First-principles data

When Lu2O2S (space group P-3m1) is calculated with DD-RSH-CAM with spin-orbit coupling, the calculated bandgap is 4.74 eV. Experimentally, it has an optical gap of 4.48 eV (at an unstated temperature, by diffuse reflectance, on a powder).